How well do first-principles methods describe SrAu2 (Imma)?

Volume. Calculations give 24.1 Å³/atom with r2SCAN+rVV10, 24.71 Å³/atom with r²SCAN, 22.89 Å³/atom with DFT-LDA and 25.47 Å³/atom with GGA-PBE. In the lab it is 24.15 Å³/atom (diffraction).